DFT results

1. In<sub>3</sub>PAs<sub>2</sub>(11-20) surface (space group P3m1, #156), 4.3 Å film: AM05 calculated VBM–CBM gap 1.8 eV; vs lab value: bulk In3PAs2 (alloy, F-43m): band gap = 0.7 eV (0 K, transmission edge and photoluminescence)